Calculated properties

formula; space group; system; method; remark; result; measured
MoCoAl10; R-3; -1% uniaxial strain along [1-100]; EAM (force field); -; "strain energy 0.519 meV/atom; longitudinal stress in uniaxial tension (+) or compression (−) -1.034 GPa"; -
CoNiCu2; P4mm; (001) in-plane biaxial strain of -2.4%; PET-OMat-S (machine-learned potential); -; "strain energy 8.657 meV/atom; average in-plane normal stress (+ tensile, − compressive) -5.471 GPa"; -
Ti3Sn; Cmcm; +2% [010] uniaxial strain; r2SCAN; -; mean atomic volume 18.0 A^3/atom; -
GaAlSb2; Cm; -1.5% [010] uniaxial strain; r2SCAN; -; "unit-cell parameter a 14.47 Å; b 4.295 Å; c-axis lattice parameter 12.38 Å; crystallographic density Dx 4.874 g/cm³; average nearest-neighbor distance ⟨dNN⟩ 2.654 Å; shortest Ga–neighbor distance in the first coordination shell 2.647 Å"; -
CdMg3O4; Cm; -; PET-OMat-S (machine-learned potential); -; lowest Γ-point phonon frequency excluding acoustic modes (imaginary reported as negative) 76.94 1/cm; -
Ag2ClBr; P4/nmm; -; PET-MAD-S 1.6 (machine-learned potential); without LO-TO splitting; highest-frequency Γ mode without LO–TO splitting 185 1/cm; -
PdPtGeSi; P4mm; -; AM05; doubtful: it includes the strain energy of another functional's geometry; E_f -0.53 eV/atom; -
HfSnTi2O8; P2; -; WC; -; conduction-band effective mass 1.27 m₀; -
Fe2Co3Pd3; P-4m2; -; SevenNet-l3i5 (machine-learned potential); doubtful: it relaxed to a cell whose proportions differ from the given one's by over 8%; mean atomic volume 13.1 A^3/atom; -
YInGa2O6; P-3m1; -; PBEsol; -; "crystallographic density Dx 6.112 g/cm³; average nearest-neighbor distance ⟨dNN⟩ 1.992 Å; unit-cell parameter a 3.415 Å; c-axis lattice parameter 11.81 Å; ⟨d⟩ from the Y site to its 6 NNs 2.235 Å"; -
Ru2Co3Si10; R-3m; -; PET-OMat-S (machine-learned potential); -; "G_Hill 54.29 GPa; polycrystalline Young's modulus (Hill) 145.9 GPa; elastic modulus C11 211.6 GPa; elastic modulus C12 112.5 GPa; elastic modulus C13 125.5 GPa; elastic modulus C33 258.1 GPa"; -
AgInAu2Sn; P3m1; at p = 2 GPa; PBE; -; volume change -2.841 %; -
Ga3AlSb4; P3m1; -; PBEsol; doubtful: the gap is so narrow that the bands may be crossed or inverted; theoretical band gap 0.09 eV; -
TaW4GeSi9; I4mm; -; PW91; -; N(E) within ~0.4 eV of EF 0.194 states/eV per atom; -
Li2TiMoO6; R3; -; HSE06; -; theoretical band gap 4.58 eV; -
HfMn4Al8; I4/mmm; -; LDA; doubtful: it includes the strain energy of another functional's geometry; E_f -0.33 eV/atom; -
RuCo3Si8; C2/m; -; PBE; -; "shortest Ru–neighbor distance in the first coordination shell 2.440 Å; distance from ruthenium to the furthest atom in its first coordination sphere 2.465 Å"; -
BaMoS3; P63/mmc; (11-20) in-plane biaxial strain of -0.8%; SevenNet-l3i5 (machine-learned potential); -; mean atomic volume 22.8 A^3/atom; -
Li4PCl; R-3m; (0001) in-plane biaxial strain of -3%; PBEsol; -; "unit-cell parameter a 4.058 Å; c-axis lattice parameter 21.32 Å; crystallographic density Dx 1.543 g/cm³; average nearest-neighbor distance ⟨dNN⟩ 2.406 Å; shortest Cl–neighbor distance in the first coordination shell 2.638 Å; distance from chlorine to the furthest atom in its first coordination sphere 2.638 Å"; -
SnSSe; -; nanosheet; vdW-DF-C09; -; lowest Γ-point phonon frequency excluding acoustic modes (imaginary reported as negative) 140.3 1/cm; -
LiGa2; P6/mmm; -; PBE; without LO-TO splitting; highest-frequency Γ mode without LO–TO splitting 254 1/cm; -
TaReB4; P-6m2; -; PBE; -; N(E) within ~0.4 eV of EF 0.294 states/eV per atom; -
CdGa; Pnma; -; r2SCAN; -; "crystallographic density Dx 7.181 g/cm³; average nearest-neighbor distance ⟨dNN⟩ 2.748 Å; b 4.125 Å; ⟨d⟩ from the Cd site to its 10 NNs 3.009 Å"; -
6H-SiC; -; -; PET-OMat-S+D3(BJ) (machine-learned potential); -; mean atomic volume 10.3 A^3/atom; volume = 10.36 Å³/atom (6-layer polytype, diffraction)